compound	symmetry	case	experiment	method	remark	result
cubic perovskite TlMnCl3	Pm-3m	-	a = 5.025 Å (X-ray powder photographs)	B3LYP	-	unit-cell parameter a 5.127 Å
tetragonal dinickel boride	I4/mcm	-	a = 4.99, c = 4.245 Å (CuAl2 type (C16), X-ray diffraction)	HSEsol	-	unit-cell parameter a 4.860 Å; length of lattice vector c 4.214 Å
rock-salt SmS	Fm-3m	4f electrons in the valence	a = 5.97 Å	HSE06 hybrid DFT	-	unit-cell parameter a 5.983 Å
aluminum nitride	-	-	zone-centre TO phonon = 667 cm⁻¹ (wurtzite, E1, Raman scattering)	BLYP	the highest polar mode's	TO phonon frequency at Γ 635 cm⁻¹
bcc vanadium	-	-	-	HSE06+D3	-	m$_{spin}$(V) 0.53 Bohr magnetons
anglesite (lead sulfate)	Pnma	-	a = 8.48 Å (synchrotron powder XRD, on the paper's own axes)	PBE+D3	D3 may have made this false	unit-cell parameter a 8.572 Å; length of lattice vector b 5.466 Å; length of lattice vector c 7.060 Å
Ba5Nb4O15	P-3m1	-	a = 5.795, c = 11.788 Å (293 K, powder X-ray diffraction)	DFT-LDA	-	unit-cell parameter a 5.716 Å; length of lattice vector c 11.593 Å
MoOCl2	C2/m	-	a = 12.721, b = 3.755, c = 6.524 Å (monoclinic NbOCl2-type layered, on the paper's own axes)	DFT-LDA	-	unit-cell parameter a 12.416 Å; length of lattice vector b 3.731 Å; length of lattice vector c 6.414 Å; lattice angle β 105.83 °
orthorhombic thulium orthoferrite	-	-	-	PBE+D3	4f levels left out	calculated band-gap energy 0.50 eV
cubic potassium iodide	Fm$\bar{3}$m	-	zone-centre TO phonon = 12.2 meV	LAK	-	TO phonon frequency at Γ 109 cm⁻¹
hexagonal Sc$_5$Pb$_3$	P6$_3$/mcm	-	-	HSE06+D3	-	total magnetic moment per atom 0.00 Bohr magnetons per atom
nickel orthosilicate spinel	-	-	Ni2SiO4 (Pnma): ordered moment = 2.03 μB (for Ni, 2 K, neutron powder diffraction)	B3LYP	-	m$_{spin}$(Ni) 1.69 Bohr magnetons
monoclinic Bi$_2$Mo$_2$O$_9$	P2$_1$/c	-	-	r²SCAN+D4	-	highest Γ-point phonon frequency including LO-TO splitting 927 cm⁻¹
monoclinic KInSe$_2$	C2/c	cell and ions relaxed in r2SCAN+rVV10	KInSe2 (C2/c): optical gap = 2.71 eV (at an unstated temperature, from a Tauc plot of absorption, on a film)	HSE06 hybrid DFT	-	calculated smallest valence-to-conduction band separation at the same k-point 2.53 eV
SiB6	Pm-3m	-	-	DFT (PBE)	from a calculation that gave no moduli	C$_{11}$ 406 GPa; C$_{12}$ 22.9 GPa; C$_{13}$ 22.9 GPa; C$_{33}$ 406 GPa; C$_{44}$ -10.1 GPa; C$_{66}$ -10.1 GPa
monoclinic Ba(IO$_3$)$_2$·H$_2$O	C2/c	-	volume = 14.91 Å³/atom (diffraction)	DFT (PBEsol)	-	cell volume per atom 14.6 Å³ per atom
α-vanadium pentoxide	-	-	formation enthalpy = -1559 kJ/mol (298 K)	SCAN	-	E$_f$ -2.50 eV/atom
monoclinic Ba$_2$ZnSi$_2$O$_7$	C2/c	-	volume = 14.81 Å³/atom (293 K, diffraction)	revPBE	-	cell volume per atom 15.8 Å³ per atom
B2 ScPt	-	-	formation enthalpy = -209.6 kJ/mol	PET-MAD (a learned potential that was trained on r²SCAN), at its own relaxed structure and not DFT's	-	E$_f$ -1.32 eV/atom
Ni3Sn-type lanthanum trialuminide	-	-	formation enthalpy = -176 kJ/mol (powder, direct calorimetry)	DFT (PBEsol)	-	E$_f$ -0.44 eV/atom
MgAl2O4 spinel	Fd-3m	-	C44 = 157.58 GPa (spinel, single crystal, 298 K)	r2SCAN meta-GGA	-	C$_{33}$ 283 GPa; C$_{44}$ 154 GPa; C$_{66}$ 154 GPa
cubic lead	Fm$\bar{3}$m	-	bulk modulus = 43 GPa (300 K)	DFT (PBE)	-	B$_0$ 40 GPa
aragonite calcium carbonate	-	-	static permittivity = 8.67 (aragonite, at 1 MHz)	r²SCAN+rVV10	-	ε(0) 8.6
orthorhombic BaHgS$_2$	Pmc2$_1$	-	a = 4.217, b = 14.409, c = 7.335 Å (296 K, diffraction, on the paper's own axes)	HSEsol	-	unit-cell parameter a 4.192 Å; length of lattice vector b 14.268 Å; length of lattice vector c 7.294 Å